Computed values

| Crystal | Space group | System | Functional | Remark | Result | measured |
|---|---|---|---|---|---|---|
| fcc Ir | Fm-3m | at 10 GPa | PBEsol | - | volume 13.7 Å³ per atom | Ir (Fm-3m) at ambient pressure: volume 14.15 Å³/atom (diffraction) |
| Hf3CN2 | P-3m1 | - | PET-MAD-S 1.6 (machine-learned potential) | - | lowest optical phonon at the zone centre (negative if imaginary) 95.18 cm⁻¹ | - |
| cubic cadmium difluoride | - | +1.6% biaxial strain in the (001) plane, other dimensions held | PBEsol | - | energy relative to the unstrained cell 4.969 meV/atom; mean in-plane stress, positive in tension 3.759 GPa | - |
| SnGe | P63mc | - | optB88-vdW | - | density of states within about 0.2 eV of the Fermi level 0.047 states/eV per atom | - |
| zinc-blende cadmium(II) telluride | F-43m, cubic | - | PBEsol | - | shear modulus (Hill average) 14.07 GPa; Young's modulus (Hill average) 37.96 GPa; elastic constant C11 53.23 GPa; elastic constant C12 36.19 GPa; elastic constant C44 19.70 GPa | shear modulus 14.2 GPa, Young's modulus 37 GPa (zincblende), C11 53.51 GPa (zincblende, 298 K), C12 36.5 GPa (zinc blende), C44 20.95 GPa (zincblende, 77 K) |
| cubic ceric oxide | - | - | PBEsol | without LO-TO splitting | highest zone-center phonon 435 cm⁻¹ | highest zone-centre phonon 465 cm⁻¹ (fluorite) |
| pyrite-type gold diantimonide | - | - | r2SCAN | - | volume 25.4 Å³ per atom | volume 24.60 Å³/atom (diffraction) |
| CaBe2P2 | P-3m1 | - | PBEsol+D3(BJ) | - | electron effective mass 0.42 electron masses | - |